DFT results

hcp Ar (P63/mmc)
functional: HSE06+D3
volume per atom: 42.5 Å^3/atom

ZnHg2SSe2 (No. 156), at 3 GPa
functional: MS-B86bl
volume per atom: 20.4 Å^3/atom

Sn2Te3 (No. 1)
functional: HSE06
volume per atom: 33.6 Å^3/atom

B1 TaC, -1.2% biaxial strain in the (111) plane
functional: rVV10
volume per atom: 11.3 Å^3/atom
experimental value: unstrained TaC (Fm-3m): volume 11.04 Å³/atom (diffraction)

KLaSn2O6 (P4/mmm)
functional: PET-OMAD-S (machine-learned potential)
volume per atom: 13.5 Å^3/atom

HgHF (No. 129)
functional: r2SCAN
volume per atom: 12.2 Å^3/atom

Cd3SbBr3 (No. 221)
functional: r2SCAN
volume per atom: 28.5 Å^3/atom

CsCdCoH6 (P312), at 12 GPa
functional: r2SCAN
volume per atom: 11.0 Å^3/atom